## ZnHg4CdSe6 (Cm), (010)-oriented surface, d_slab = 12.8 Å
DFT-PBEsol results
electron affinity χ: 4.9 eV

## SnS2 (Fd-3m), (001) surface, 10.4 Å film
LAK results
electron affinity χ: 4.9 eV
observed: SnS2 (2H polytype, hexagonal layered, P-3m1): electron affinity = 4.16 eV (single crystal, (001) face, 300 K, IPES and XPS secondary electron cut-off)

## KSnAs (P63mc), (10-10) surface, 3.6 Å film
DFT (LDA) results
electron affinity χ: 3.7 eV

## AlGaInP3 (Cm), (010)-oriented surface, d_slab = 3.9 Å
DFT (r2SCAN) results
electron affinity χ: 3.6 eV